Simulation summary

| Crystal | Symmetry | Case | Functional | Result | expt. |
|---|---|---|---|---|---|
| WMoO5 | P-1 | - | r²SCAN+rVV10 | average volume per atom 11.7 Å3/atom | - |
| YGa2 | P6/mmm | - | r2SCAN | compression modulus 82 GPa | - |
| CuMn2O3 | P-1 | - | r²SCAN+U | modulus of rigidity 37 GPa; Young's modulus 102 GPa | - |
| FeScO3 | P63/mmc | - | r²SCAN+U | largest local moment 3.81 Bohr magnetons; μ_0M_s 0.00 T; energy advantage of parallel spin alignment over the best alternative arrangement -216.9 meV per magnetic atom | FeScO3 (R3c): ordered moment = 3.71 μB (for Fe, roughly, at 5 K) |
| magnesium metagermanate | Cc | - | r2SCAN | average volume per atom 13.9 Å3/atom | MgGeO3 (C2/c): volume = 10.88 Å³/atom (293 K, diffraction) |
| CsTiO2 | I-42d | - | r²SCAN+U | theoretical density 4.62 g/cm³; energy relative to the most stable decomposition products 99 meV/atom | - |
| L12 Mn3Ir | - | (221) facet | r2SCAN | specific surface energy 2.12 J m⁻² | - |
| HfTiSe3 | Pnma | - | r²SCAN+rVV10 | average volume per atom 22.0 Å3/atom | - |
| KLi2BaNb2As4 | P-4m2 | - | r2SCAN | formation energy per atom -0.74 eV per atom | - |
| Mo3Mn | Fm-3m | (111) facet | r2SCAN | specific surface energy 2.76 J m⁻² | - |
| MgMoSb2 | Pmma | - | r²SCAN+rVV10 | average volume per atom 23.3 Å3/atom | - |
| ZnVN2 | Pna21 | (001) facet | r2SCAN | specific surface energy 1.23 J m⁻² | - |
| BaFe2S4 | I422 | start: r²SCAN | spin-polarised G0W0@r²SCAN (with r²SCAN+U's spin-orbit coupling added) | fundamental gap from one-shot GW on top of r2SCAN with SOC included 2.17 eV; conduction band edge spin splitting (r2SCAN+G0W0 with SOC) 0.00 eV; onset of unoccupied d states measured from the conduction band bottom (G0W0+SOC, r2SCAN starting point) 0.00 eV | - |
| Ge2Te | Pmma | - | r²SCAN+rVV10 | calculated bandgap 0.00 eV | - |
| CuNiO2 | I41/amd | - | UppASD on a fit to orders in HSE06 | Néel temperature TN adopted in atomistic spin dynamics (ASD) 610 K; frequency of the highest-energy spin-wave excitations at 300 K 51.4 THz; linewidth of the highest spin-wave mode at T = 300 K 3.4 THz | - |
| Ac2Cu2O5 | P42/m | - | r²SCAN+U | calculated bandgap 1.53 eV | - |
| pyrochlore Hg2Os2O7 | - | - | r2SCAN | theoretical density 10.91 g/cm³; energy relative to the most stable decomposition products -49 meV/atom; E_coh 4.27 eV per atom | - |
| Rb12GaGe4VS18 | Cm | - | r²SCAN+rVV10 | formation energy per atom -1.16 eV per atom | - |
| Sc2Ta3Ir5 | P21/m | - | r2SCAN | calculated bandgap 0.00 eV | - |
| Nb6VGe | Pm-3 | - | r2SCAN | average volume per atom 17.1 Å3/atom | - |
| CaMn2F6 | I4/mmm | - | r²SCAN+U | average volume per atom 12.2 Å3/atom | - |
| InCrS2 | P63/mmc | - | r2SCAN | average volume per atom 19.9 Å3/atom | - |
| Tl2SrAs2O7 | R-3m | - | r2SCAN | average volume per atom 20.2 Å3/atom | - |
| Cu2MnHfS4 | Pmn21 | - | r²SCAN+rVV10 | energy advantage of parallel spin alignment over the best alternative arrangement -148.8 meV per magnetic atom | - |